r2SCAN+D3(BJ) predicts that PO2 (Im-3) has a volumetric mass density of 2.393 g/cc, an average distance from each atom to its closest neighbor of 1.454 Å, an a of 8.064 Å and a mean bond length between the P site and its 2 nearest neighbours of 1.454 Å. In experiments on PO2 (orthorhombic), the density is 2.539 g/cm³ (293 K). r²SCAN gives gold(III) fluoride (P6_322) a volumetric mass density of 7.299 g/cc, an average distance from each atom to its closest neighbor of 2.088 Å, an a of 5.090 Å, a c lattice constant of 5.151 Å and a mean bond length between the Au site and its 6 nearest neighbours of 2.088 Å. When AuF3 (hexagonal, P6122) is measured, the density is 6.75 g/cm³ (298 K). r²SCAN gives CaZnOS (P63mc) a volumetric mass density of 3.675 g/cc, an average distance from each atom to its closest neighbor of 2.111 Å, an a of 3.757 Å, a c lattice constant of 11.35 Å and a mean bond length between the Ca site and its 3 nearest neighbours of 2.281 Å. In the lab, CaZnOS (P63mc) shows a density of 3.66 g/cm³ (hexagonal, calculated from lattice parameters) and a = 3.757 Å (hexagonal). r²SCAN predicts that TiW2CN2 (Cm) has a volumetric mass density of 12.57 g/cc, an average distance from each atom to its closest neighbor of 2.152 Å, an a of 7.500 Å, a cell parameter along the b axis of 2.873 Å, a c lattice constant of 5.719 Å and a conventional-cell β of 102.4 deg. HSE06 predicts that NaAgS (P4/nmm) has a volumetric mass density of 4.512 g/cc, an average distance from each atom to its closest neighbor of 2.740 Å, an a of 4.138 Å, a c lattice constant of 7.002 Å and a mean bond length between the Ag site and its 4 nearest neighbours of 2.699 Å. PBEsol predicts that ZrTiTa10 (C2/m) has a volumetric mass density of 15.09 g/cc, an average distance from each atom to its closest neighbor of 2.828 Å, an a of 9.317 Å, a cell parameter along the b axis of 6.574 Å, a c lattice constant of 7.379 Å and a conventional-cell β of 108.4 deg. r²SCAN gives LAO (P6_3/mmc) a volumetric mass density of 5.238 g/cc, an average distance from each atom to its closest neighbor of 1.965 Å, an a of 3.722 Å, a c lattice constant of 11.30 Å and a mean bond length between the Al site and its 5 nearest neighbours of 1.993 Å. As measured, LaAlO3 (rhombohedral perovskite, R-3c) has a density of 6.51 g/cm³. PBEsol gives La2RuTe (R-3m) a volumetric mass density of 7.308 g/cc, an average distance from each atom to its closest neighbor of 2.981 Å, an a of 4.252 Å, a c lattice constant of 22.05 Å and a mean bond length between the Ru site and its 6 nearest neighbours of 2.885 Å. HSE06 predicts that RbBa2SbO (P4/mmm) has a volumetric mass density of 5.187 g/cc, an average distance from each atom to its closest neighbor of 2.935 Å, an a of 5.420 Å, a c lattice constant of 5.426 Å and a mean bond length between the Rb site and its 2 nearest neighbours of 2.713 Å. r²SCAN predicts that Rb3K2I5 (Immm) has a volumetric mass density of 3.446 g/cc, an average distance from each atom to its closest neighbor of 3.541 Å, an a of 4.607 Å, a cell parameter along the b axis of 6.734 Å, a c lattice constant of 30.10 Å and a mean bond length between the K site and its 5 nearest neighbours of 3.422 Å. r²SCAN gives CoPt5Ni2 (I4/mmm) a volumetric mass density of 17.22 g/cc, an average distance from each atom to its closest neighbor of 2.690 Å, an a of 5.429 Å, a c lattice constant of 7.537 Å, a mean Co–neighbor distance (12 nearest neighbors) of 2.698 Å and a mean Pt–neighbor distance (12 nearest neighbors) of 2.698 Å. HSE06 predicts that CoSnF6 (R-3) has a volumetric mass density of 4.151 g/cc, an average distance from each atom to its closest neighbor of 1.979 Å, an a of 5.418 Å, a c lattice constant of 13.77 Å and a mean bond length between the Co site and its 4 nearest neighbours of 2.043 Å. Measurements on CoSnF6 (R-3) find a = 5.211, c = 13.933 Å.